Computed values

the (100) CdMnTe2 surface (Pmn21) (film thickness 9.2 Å) was studied in DFT (PBE) (remark: not the ground state), where its electron affinity equals 4.14 eV.
Within DFT (PBEsol), β-moly disilicide is found to have a unit-cell parameter a of 4.574 Å and a cell length c of 6.567 Å. Experiment gives MoSi2 (P6222) a = 4.596, c = 6.55 Å (CrSi2 type, hexagonal, 300 K).
Within WC+SOC, the (11-20) surface of CuPt-ordered Ga2PAs (R3m) (4.0 Å film) is found to have an ionization potential of 5.46 eV.
Neutral Vac_W in VWS4 (P-6m2) (supercell of 24 atoms) was studied in PBE+D3(BJ), where its mean radial displacement of the defect's first coordination shell (positive outward) equals 0.002 Å and its displacement d_max of the most displaced host atom equals 0.066 Å.
ScTaO4 (scandium orthotantalate) (C2/c) was studied in DFT (PBE), where its unit-cell parameter a equals 6.800 Å, its lattice parameter b equals 10.77 Å and its cell length c equals 4.957 Å.
the (11-20) CoAg surface (R-3m) (film thickness 9.5 Å) was studied in DFT (PBE), where its mean nearest-neighbour distance equals 2.527 Å, its slab thickness between the outermost nuclei equals 8.503 Å and its minimum interatomic distance equals 2.287 Å.
the (110) TiNbSi4 surface (F222) (film thickness 4.1 Å) was studied in DFT (PBE), where its WF equals 4.11 eV.
Sb4S3Se3 (Pmn21) was studied in GLLB-SC, where its theoretical band-gap energy equals 1.82 eV. Experimentally, Sb4S3Se3 (alloy, Pnma) has a band gap of 1.33 eV (nanostructure, optical absorption).
Within PBE+D3(BJ), a sheet of Bi2Sb2Se3STe2 (Pm) (1-layer) is found to have a cleavage energy of 0.40 J m⁻².
Within PBE+D3(BJ), the (0001) α-quartz germanium oxide surface (P3221) (film thickness 5.8 Å) is found to have an ionization potential of 8.18 eV.
Within PET-OMat-S (machine-learned potential), the (100) surface of AuSn2Sb2 (Aea2) (6.6 Å film) is found to have a specific surface energy of 0.22 J m⁻².
Within DFT (PBE), Ge23AsSi8 (P3m1) (remark: doubtful) is found to have a largest on-site spin moment of 0.006 μB.
Within DFT (PBEsol), In3AlB2P3Sb3 (P31m) is found to have an enthalpy of formation of 0.03 eV per atom.
Within DFT (LDA), Pt2O2SeS (Pm) (remark: doubtful: it includes the strain energy of another functional's geometry) is found to have a ΔE_mix vs. P3m1 PtOSe and P3m1 PtOS of -0.352 meV/atom.
Within PBE+D3(BJ), VSnS4 (C2/m) is found to have an enthalpy of formation of -0.64 eV per atom.
MoW2GeSi5 (Cm) was studied in PET-OMAD-S (machine-learned potential), where its enthalpy of formation equals -0.42 eV per atom.
Within DFT (PBEsol), ordered TiSi0.75Ge0.25 (Fmmm) is found to have an enthalpy of formation of -0.59 eV per atom.
Within PBE+D3(BJ), a sheet of HfTiS2Se2 (Pm) (2 layers) is found to have a mean nearest-neighbour distance of 2.493 Å, a separation of the outermost nuclei along the surface normal of 9.082 Å and a mean spacing of neighbouring layers of 5.894 Å.
the (100) D022 VPd3 surface (I4/mmm) (film thickness 3.8 Å) was studied in WC, where its WF equals 4.72 eV.
Within DFT (PBE), Ge_Sb in Al3PAsSb (Cm) (1 out of 6) is found to have a theoretical maximum gap around the Fermi energy of 0.574 eV and a theoretical energy gap between occupied and unoccupied states of 0.000 eV.
Within PET-OMAD-S (machine-learned potential), In4GaAlN6 (Cm) is found to have a volume of 13.8 Å³ per atom.
Within DFT (PBEsol), Co2Cu2Al (Imm2) is found to have a net magnetic moment μ of 0.52 Bohr magnetons per atom.
Within MACE-MPA-0 (machine-learned potential), the (11-20) SrAl2Si2 surface (P-3m1) (film thickness 4.2 Å) is found to have a specific surface energy of 0.85 J m⁻².
Within DFT (PBEsol), the (001) cubic copper diselenide surface (film thickness 6.0 Å) is found to have a WF of 5.23 eV.
the (001) Pd2Ni3 surface (Immm) (film thickness 6.6 Å) was studied in MEAM (force field), where its specific surface energy equals 1.82 J m⁻².
A sheet of SbBiSeTe2 (R3m) (1-layer) was studied in HSE06@PBE (remark: doubtful), where its ionization potential equals 5.25 eV.
A sheet of AuH4CoO4 (P-1) (1-layer) was studied in r2SCAN+rVV10, where its ionization potential equals 3.29 eV.
The (110) surface of InGaN2 (I-42d) (5.1 Å film) was studied in MACE-MPA-0 (machine-learned potential), where its specific surface energy equals 1.43 J m⁻².
Within RPBE, caesium silver indium chloride double perovskite (Fm-3m) is found to have an enthalpy of formation of -1.62 eV per atom.
Within DFT (PBEsol), the (010) GeSn2N4 surface (P21/m) (film thickness 8.3 Å) is found to have a mean nearest-neighbour distance of 1.901 Å, a slab thickness between the outermost nuclei of 7.285 Å and a minimum interatomic distance of 1.743 Å.
ordered Al0.5In1.5S3 (R3) was studied in DFT (PBEsol), where its mass density equals 4.538 g/cm^3, its mean nearest-neighbour distance equals 2.464 Å, its unit-cell parameter a equals 6.436 Å, its cell length c equals 17.25 Å, its mean separation ⟨d⟩ between aluminum and its 6 closest neighbors equals 2.433 Å and its mean separation ⟨d⟩ between indium and its 6 closest neighbors equals 2.622 Å.
Se substituting for As (site 1 of 2) in In2AsSb (R3m) (25% Se) was studied in DFT (PBE), where its unit-cell parameter a equals 4.582 Å, its cell length c equals 44.46 Å, its average of the 4 shortest interatomic distances from the doping site equals 2.794 Å and its change in average atomic volume equals 2.236 %.